When Li_{i}^{×} in half-Heusler GeIrNb (F-43m) (supercell size: 24 atoms, reference: pure elements) is calculated with GGA-PBEsol, the E_f is 0.09 eV.

When LaAg2Zn2 (I4/mmm) is calculated with MACE-MPA-0 (machine-learned potential), the incompressibility is 58 GPa.

We ran r2SCAN+rVV10 on ordered ZnTe0.75Se0.25 (I4mm) and found that its ρ_calc is 5.686 g/cm³, its mean NN distance is 2.586 angstrom, its a is 5.929 angstrom, its cell parameter along the c axis is 12.02 angstrom, its mean nearest-neighbour (NN) distance of tellurium for a coordination number of 4 is 2.688 angstrom and its mean nearest-neighbour (NN) distance of selenium for a coordination number of 4 is 2.525 angstrom.

When Ge_{Te} in zinc-blende magnesium telluride (1 out of 16) is calculated with optPBE-vdW (remark: doubtful: it includes the strain energy of another functional's geometry), the substitution energy E_sub is 3.81 eV.

When the (110) surface plane of tetragonal cerium dicarbide (t_film = 7.9 Å) is calculated with MACE-MPA-0 (machine-learned potential), the E_surf is 0.84 J/m^2.

When a thin (001)-oriented layer of Ag3Au4In2 (~8 Å thick, indexed on the ordered crystal's axes, outermost Ag replaced by Sn) is calculated with GGA-PBEsol, the density of states N(E) averaged over approximately E_F ± 0.2 eV is 0.371 states/eV per atom.

When a two-dimensional structure of silicon phosphide (R-3m) (N = 3 layers) is calculated with HSE06+D3, the E_vac − E_CBM is 4.02 eV.

We ran LDA on Ga_{Sn} in CdPSbSn (I2_12_12_1) (1 out of 8) and found that its calculated HOMO-LUMO energy gap ΔE_HL is 0.000 eV.

We ran HISS on ordered Cd0.6Zn0.4Te (I-4m2) and found that its calculated bandgap is 2.01 eV. In the lab, Cd0.6Zn0.4Te (alloy, F-43m) shows a band gap of 1.84 eV (film, 4.5 K, exciton photoluminescence plus binding energy).

When the (010) surface of Mn2Fe2Co (Fmmm) (5.9 Å film) is calculated with HSE06 (remark: doubtful: it includes the strain energy of another functional's geometry), the E_surf is 1.82 J/m^2.

We ran LDA on Si_{i}^{×} in Bi5La8Si (I-4) (28-site supercell) and found that its density of states N(E) averaged over approximately E_F ± 0.4 eV is 0.756 states/eV per atom.

We ran HSE06 on Cd substituting for Ga in Ti4NiGaN2 (P-6m2) (1 in 4) and found that its density of states N(E) averaged over approximately E_F ± 0.4 eV is 0.471 states/eV per atom.